Crystal	Symmetry	System	Theory	Calculated electronic band gap [eV]	experiment
rutile-type silica	-	at 12 GPa	PW91	5.6	SiO2 (P42/mnm) at ambient pressure: optical gap 8.75 eV (single crystal, 290 K, optical absorption threshold)
In4P3As	Amm2	-	HSE06@PBE	1.1	-
MgZnO2	No. 8	+1.5% biaxial strain in the (001) plane, other dimensions held	PBEsol	1.8	Mg0.5Zn0.5O (alloy): band gap 4.5 eV (film)
NaLiTa2O6	R32	+3% uniaxial strain along [1-100]	vdW-DF-cx	2.8	-